Formula	Space group	System	expt.	Theory	Remark	Result
Cs2PtTe2	Immm	-	-	PBEsol	-	harmonic mean of the directional hole effective masses 0.871 m₀
CrN	P-6m2	-	-	LDA	doubtful: it includes the strain energy of another functional's geometry	E − E(P63/mmc) -0.13 meV atom⁻¹
AgSrBaP	F4̄3m	-	-	HSE06	-	calculated density 5.149 g/cm³; mean nearest-neighbour distance 3.365 angstrom; a 7.771 angstrom; ⟨dNN⟩ (P site, 8-fold coordination) 3.365 angstrom
C₃₈H₅₂N₂Te₂	P1̄	-	-	rev-vdW-DF2	-	calculated minimum direct band gap 1.607 eV
Y2Co4SiGe	Amm2	spins alternating (100) planes	-	PBEsol	-	atomic volume 15 Å³/atom
In₂Ag₂S₃Te	C2	-	-	r²SCAN	-	lowest optical-branch frequency at the BZ center (negative for an imaginary mode) 26.41 cm⁻¹
bismuth nickelate	R3̄c	-	-	PBEsol+DMFT	-	long-time d-shell moment in the paramagnet (maximum over sites) 0.617 μB; highest instantaneous on-site magnetic moment of the d electrons 1.373 μB; QP mass enhancement 2.581
Au₃Cu₂La₂	C2/m	P = 3 GPa	-	PBEsol	-	electronic density of states near the Fermi level (within about 0.2 eV) 0.593 states/eV per atom
Ni₇RuSi₈	Cm	-	-	PET-OMat-S (machine-learned potential)	-	atomic volume 12 Å³/atom
SnAg₄La₅	P4/mmm	-	-	PBEsol	-	calculated E_gap 0.0 eV
Zn₂CdSeTe₂	P3m1	ε_[112̄0] = +1.5%, uniaxial	-	TPSSh	-	calculated E_gap 0.9 eV
Fe₂NbMn₃	P4/mmm	-	-	HISS	-	magnetic moment 2.7 μB/atom
Zn₄Cu₃Ag	P4/mmm	ε_[001] = +1.5%, uniaxial	-	PET-OMat-S (machine-learned potential)	-	atomic volume 14 Å³/atom
InCu₂BSe₄	Fmm2	-	-	r²SCAN	-	lowest photon energy hν with α ≥ 10 μm⁻¹ 1.626 eV; optical reflectance for 589 nm light 26.41 %; refractive index at 589 nm 2.987; extinction coefficient at 589 nm 0.583; refractive index at 193 nm 2.198; extinction coefficient at 193 nm 1.663
NbV₂CrN₄	R3m	-	-	OFR2	doubtful	calculated E_gap 0.0 eV
Co4Pt3	I4/mmm	-	-	MACE-MPA-0 (machine-learned potential)	-	lowest optical-branch frequency at the BZ center (negative for an imaginary mode) 61.62 cm⁻¹
Co₂LiSbSe₄	I4̄2m	-	-	HSE06	-	calculated E_gap 0.0 eV
AlGa₂As₂P	P3m1	-	-	PBEsol	-	CBM effective mass 0.12 m₀
Ba₂KRbP₂	P4̄m2	-	-	PBEsol	-	atomic volume 37 Å³/atom
Al₂Ga₅P₄Sb₃	R3m	-	-	PET-OMAD-S (machine-learned potential)	-	C44 29.07 GPa; νH 0.282; Vickers hardness HV from an empirical formula 4.824 GPa; speed of sound (longitudinal, polycrystalline) 4.853 km s⁻¹; aggregate shear-wave velocity VS 2.673 km s⁻¹; Debye temperature derived from elastic moduli 308.9 K
Ni₂Co₄Nb₅Ta	Imm2	-	-	PET-OMat-S (machine-learned potential)	-	lowest optical-branch frequency at the BZ center (negative for an imaginary mode) -56.27 cm⁻¹
SrGeF6	Fm-3m	-	-	r²SCAN	doubtful	harmonic mean of the directional hole effective masses 6.626 m₀
RhFe₄Cr	F4̄3m	-	-	LDA	doubtful	C44 154.8 GPa; largest on-site spin moment 1.546 μB; MAE (positive for easy axis) 0.000 meV atom⁻¹; MAE per unit volume (positive for easy-axis anisotropy) 0.000 MJ/m³; orbital magnetic moment μL of the most magnetic species 0.012 μB; νH 0.261
ScYCs₂Se₄	P3̄m1	under biaxial strain of +2.4% in the (112̄0) plane	-	HSE06	-	a 4.207 angstrom; lattice parameter c 16.95 angstrom; calculated density 4.663 g/cm³; mean nearest-neighbour distance 3.027 angstrom; shortest Sc–X distance (X in the first shell) 2.783 angstrom; maximum first-shell bond length around scandium 2.839 angstrom
Mn3Si	Fm-3m	-0.5% biaxial strain in the (001) plane	-	MACE-MPA-0 (machine-learned potential)	-	strain energy per atom 0.356 meV atom⁻¹; average in-plane stress (tensile positive) -1.054 GPa
half-Heusler PbPtHf	F4̄3m	-	-	PBEsol	doubtful	mean clamped-ion dielectric constant 19.74; long-wavelength refractive index n∞ averaged over polarisation directions 4.443
Ta5Hf4Ni	P4/mmm	-	-	r²SCAN	-	calculated E_gap 0.0 eV
TiLa₃O₄Cl₅	Pnma	under biaxial strain of -3% in the (100) plane	-	r²SCAN	-	CBM effective mass 2.28 m₀
AlCuCo₂	P4/mmm	-	-	r²SCAN	doubtful	bulk modulus 170 GPa
NiFe	R3̄m	-	NiFe (P4/mmm): volume = 11.49 Å³/atom (diffraction)	MACE-MPA-0 (machine-learned potential)	-	atomic volume 11 Å³/atom
CaCuPH	P63mc	-	-	PBEsol	-	electronic density of states near the Fermi level (within about 0.2 eV) 0.414 states/eV per atom
Ti6CSe2	C2/m	-	-	SevenNet-l3i5 (machine-learned potential)	-	VRH shear modulus G 51.58 GPa; Young's modulus (Voigt–Reuss–Hill average) 137.9 GPa; νH 0.337; speed of sound (longitudinal, polycrystalline) 6.187 km s⁻¹; aggregate shear-wave velocity VS 3.066 km s⁻¹; Debye temperature derived from elastic moduli 412.0 K